Calculated properties

crystal	space group	case	experimental value	theory	computed direct gap E_g,dir [eV]
AlGaO₃	No. 8	+1% (100) biaxial strain	AlGaO3 (alloy, R-3c): band gap = 6.45 eV (film, XPS energy-loss onset)	BLYP+D3(BJ)	3.325
PtSn₂S₄Se₂	-	2D slab, +1.6% in-plane biaxial strain	-	HSE06@PBE	2.408
ScSbSeTe₂	No. 11	-1.5% (001) biaxial strain	-	HSE06	1.545
Tl₃ClBr₂	No. 187	+2.25% shear deformation between [0001] and [11̄00]	-	PBEsol	1.642